- Pb3S4SeSn2(100) slab in No. 107, 8.3 Å film: hybrid DFT (HSE06) (remark: doubtful: the cells may differ in a second way, such as a distortion that only some of them made, so their differences needn't come from the stated change) theoretical smallest direct gap 1.518 eV
- FeGeMn2, (110)-cut slab, about 8 Å thick: DFT (r2SCAN) net moment 1.98 μB/atom
- Ag3Sn in Cmcm: DFT (r2SCAN) volume 19.2 Å³/atom; vs experiment: Ag3Sn (Pmmn): volume = 18.49 Å³/atom (diffraction)
- cubic zirconium trialuminide(111) slab, 11.8 Å film: DFT-PBEsol surface energy 1.20 J/m2
- Cd2PbGeP4 in I-4: DFT-PBEsol bulk modulus 66 GPa
- Ba2Ga3Ge in No. 191: MACE-MPA-0 (machine-learned potential) energy of formation -0.53 eV/atom
- MgZn3S4 in P3m1, Bi substituting for S (site 8 of 8), 4.17% Bi: DFT (r2SCAN) net spin moment of the cell 1 μB, largest spin moment on one atom 0.233 μB
- Zr3Ta2Ge3 in P63/mcm, neutral Zr vacancy, 32-atom cell: DFT (r2SCAN) mean outward shift of the defect site's first shell of neighbours -0.031 Å, largest shift of a host atom 0.142 Å
- MgPb3S2Se2(11-20) slab in No. 160, 4.1 Å film: hybrid DFT (HSE06) electron affinity 2.64 eV
- Ba5In2Zn in No. 55: DFT (r2SCAN) lattice constant a 7.679 Å, lattice constant b 14.39 Å, lattice constant c 6.036 Å, density 4.888 g/cm³, mean distance to the nearest neighbour 3.496 Å, shortest distance between two atoms 3.272 Å
- Zr6C5O in C2/m: DFT (r2SCAN) density of states within about 0.4 eV of the Fermi level 0.210 states/eV per atom
- Ni3Rh3Ta2 in No. 47, neutral Ta vacancy, 32-atom cell: DFT (r2SCAN) density of states within about 0.4 eV of the Fermi level 0.597 states/eV per atom, spin polarisation near the Fermi level -32.99 %, net spin moment of the cell 5.613 μB, largest spin moment on one atom 0.448 μB
- Ga4Al3Sb7 in P1, neutral Al-on-Ga antisite (site 2 of 2), 28-atom cell, from the pure elements: PET-MAD-S 1.6 (machine-learned potential) defect formation energy -0.03 eV
- CrPd4 in No. 87: r2SCAN+SOC (remark: not the ground state) net moment 0.71 μB/atom
- BaGe2Pd in No. 166, neutral Ge vacancy, 52-atom cell: hybrid DFT (HSE06) density of states within about 0.4 eV of the Fermi level 0.286 states/eV per atom
- CGeSi2 in No. 26, neutral Ge vacancy (site 2 of 2), 32-atom cell, from the pure elements: hybrid DFT (HSE06) (remark: doubtful: it includes the strain energy of another functional's geometry) defect formation energy 0.83 eV